Simulation summary

When Ti₈Al₄CN₃ in P3̄m1 is calculated with DFT (r2SCAN), the cell length a is 3.001 angstrom and the cell length c is 27.27 angstrom.

When the (001) facet of NaCl-type AlAs (slab thickness = 7.9 Å) is calculated with DFT-PBEsol, the calculated electronic band gap is 0.00 eV. In the lab, bulk AlAs (F-43m) shows a band gap of 2.16 eV (approximate).

We ran DFT-PBEsol on La₂HfTiO₇ in Imma and found that its formation energy is -3.55 eV per atom.

We ran DFT (LDA) on the (112̄0) facet of L11 PtCu (slab thickness = 6.8 Å) and found that its WF is 5.03 eV.

We ran PBEsol+D3 on the (112̄0) facet of Cd₂Zn₂S₃Te in P3m1 (slab thickness = 8.1 Å) and found that its ionization potential (IP) is 5.47 eV.

We ran DFT-PBE on cubic perovskite CaSnO₃ (remark: doubtful) and found that its calculated electronic band gap is 1.35 eV. Experiment gives CaSnO3 (orthorhombic perovskite) a band gap of 4.4 eV.

When neutral sulfur on the selenium site in SnPtS₂Se₂ in P2/m (pure-element reservoirs, 24-atom supercell) is calculated with r2SCAN+rVV10 (remark: doubtful: it includes the strain energy of another functional's geometry), the defect formation enthalpy ΔH_f is -0.14 eV.

When the (112̄0) facet of RbLaO₂ in R3̄m (slab thickness = 7.5 Å) is calculated with DFT (r2SCAN), the ionization potential (IP) is 3.32 eV.

When beta-Si3N4 in P63/m is calculated with DFT-PBE, the relative permittivity ε_r (electronic contribution, averaged over directions) is 4.281, the isotropically averaged refractive index n(λ → ∞) is 2.069 and the birefringence n_∥ − n_⊥ relative to the optic axis is 0.020. When it is measured, the electronic permittivity is 4 and the refractive index is 2.02 (β, single crystal, at 589 nm, in the basal plane, immersion).

We ran hybrid DFT (HSE06) on the (112̄0) facet of wurtzite GaSb in P6₃mc (slab thickness = 10.8 Å) and found that its calculated direct band gap is 1.687 eV. In experiments on GaSb (P63mc), the band gap is 0.84 eV (nanostructure, monochromated valence EELS onset).

When Ca substituting for Ba in Ba2ZrRuO6 in P4/mmm (1 in 8) is calculated with DFT-PBEsol, the D(E) averaged from about 0.4 eV below to about 0.4 eV above E_F is 0.382 states/eV per atom, the electron spin polarization in an energy window around E_F is -4.04 %, the net spin magnetic moment per cell is 4.585 μ_B and the largest on-site spin moment is 0.606 μ_B.

We ran DFT-PBE on Pb2SSe in Pm and found that its cell length a is 4.346 angstrom, its cell parameter along the b axis is 4.321 angstrom, its cell length c is 6.134 angstrom and its lattice angle β of the conventional cell is 90.41 °.

We ran DFT-PBEsol on the (010) facet of BaAg₂HfO₄ in C2/m (slab thickness = 5.1 Å) and found that its E_vac − E_CBM is 2.99 eV.

We ran DFT (LDA) on the (11-20) surface of CSi7 in R3m (5.5 Å film) and found that its WF is 5.06 eV.

When the (100) facet of orthorhombic RuB₂ (slab thickness = 4.3 Å) is calculated with DFT (LDA) (remark: doubtful), the D(E) averaged from about 0.2 eV below to about 0.2 eV above E_F is 0.464 states/eV per atom.

When MnAlO₃ in P1̄ is calculated with hybrid DFT (HSE06), the calculated largest energy gap near the Fermi level is 3.412 eV, the calculated energy of the lowest unoccupied state relative to the highest occupied state is 3.412 eV and the largest on-site spin moment is 3.254 μ_B.